First-principles data

[DFT (LDA)] Al1 As1 In1 P1 [Pmm2], +1.5% biaxial strain in the (001) plane: computed minimum direct energy gap = 0.879 eV
[DFT (PBEsol)] niobium phosphide [P-6m2] (remark: without LO-TO splitting): highest optical phonon frequency at Γ = 370 cm^-1; vs experiment: NbP (non-centrosymmetric body-centred tetragonal (NbAs type), I41md): highest zone-centre phonon 389.2 cm⁻¹ (single crystal, 300 K, polarized micro-Raman)
[MACE-MPA-0+D3(BJ) (machine-learned potential)] Hf1 S1 Se1 [P2/m], -3% biaxial strain in the (100) plane: strain energy per atom = 21.53 meV atom⁻¹, half-trace of the in-plane stress tensor (compression negative) = -5.370 GPa
[DFT (LDA)] Ba3 Fe1 N3 [P6_3/m]: magnetization M = 0.00 Bohr magnetons per atom
[DFT (LDA)] Nb1 Pt3 S6 Se2 [P2/m], at 6 GPa (remark: doubtful): mean density of states in a window of roughly ±0.4 eV centred on EF = 0.375 states/eV per atom
[DFT (PBEsol)] Al1 Ga1 In1 P3 [P3m1], +1% biaxial strain in the (0001) plane: lowest zone-center optical phonon frequency (negative if imaginary) = 57.97 cm^-1
[DFT (PBE)] alpha-NaS [P-62m], +1% uniaxial strain along [11-20] (remark: doubtful: it includes the strain energy of another functional's geometry): strain energy per atom = -0.306 meV atom⁻¹
[DFT (PBEsol)] PbCdBr4, sheet, +0.5% biaxial strain in its plane: average nearest-neighbor distance ⟨dNN⟩ = 2.820 Å, height difference Δz between the highest and lowest atoms = 3.270 Å, shortest bond length from Br to its first coordination sphere = 2.770 Å, longest center-to-vertex distance in the Br coordination polyhedron = 3.020 Å
[DFT (PBE)] Cr2 Mo1 N4 W1 [P3m1], -3% biaxial strain in the (0001) plane: mean density of states in a window of roughly ±0.2 eV centred on EF = 0.522 states/eV per atom, strain energy per atom = 39.95 meV atom⁻¹, half-trace of the in-plane stress tensor (compression negative) = -24.25 GPa
[hybrid DFT (HSE06)] titanium disulfide, two-dimensional crystal: ionization energy = 6.20 eV
[DFT (PBEsol)] CsKTeCl6 [F-43m], +2% uniaxial strain along [110], other dimensions held (remark: doubtful): conduction-band effective mass = 0.68 mₑ
[DFT (PBEsol)] rock-salt zirconium carbide: atomic volume = 12.7 Å³/atom; vs experiment: volume 12.98 Å³/atom (298 K, diffraction)
[rigid-ion Morse (force field)] wurtzite magnesium oxide, +1.8% shear strain between [1-100] and [0001]: strain energy per atom = 0.497 meV atom⁻¹, τ_shear = 0.733 GPa
[PET-MAD-S 1.6+D3(BJ) (machine-learned potential)] cristobalite-type BAsO4 [I-4], +1% biaxial strain in the (110) plane: atomic volume = 11.4 Å³/atom; vs experiment: unstrained BAsO4 (I-4): volume 11.26 Å³/atom (diffraction)
[DFT (r2SCAN)] C4 Dy1 La1 Ru6 [P6/mmm], +3.6% biaxial strain in the (11-20) plane, other dimensions held: magnetization M = 0.41 Bohr magnetons per atom
[DFT (PBEsol)] TaWMoRu [F-43m], +3% biaxial strain in the (001) plane, other dimensions held: mean density of states in a window of roughly ±0.2 eV centred on EF = 0.835 states/eV per atom, Fermi velocity averaged over the Fermi surface = 3.590 10⁵ m/s, strain energy per atom = 52.42 meV atom⁻¹, half-trace of the in-plane stress tensor (compression negative) = 17.08 GPa
[DFT (r2SCAN)] Al1 As1 Ga1 Sb1 [Pmm2]: lowest zone-center optical phonon frequency (negative if imaginary) = 74.56 cm^-1
[DFT (r2SCAN)] Al3 B5 N8 [P3m1], at 3 GPa: mean density of states in a window of roughly ±0.4 eV centred on EF = 0.161 states/eV per atom
[DFT (PBEsol)] C1 Ge1 Si1 Sn1 [P3m1]: formation energy = 0.44 eV/atom
[HSEsol] cinnabar (mercury sulfide): computed VBM–CBM gap = 2.05 eV; vs experiment: band gap 2.27 eV (roughly, an optical gap, at an unstated temperature)
[PBE+D3(BJ)] Ga4 S1 Se2 Te1 [P3m1]: bulk modulus K = 30 GPa
[DFT (PBEsol)] ZnCdTe2 [P-4m2]: atomic volume = 31.0 Å³/atom
[DFT (PBE)] YFeCu [Imma]: magnetization M = 0.43 Bohr magnetons per atom
[DFT (PBE)] rhombohedral lithium nickel oxide: atomic volume = 8.6 Å³/atom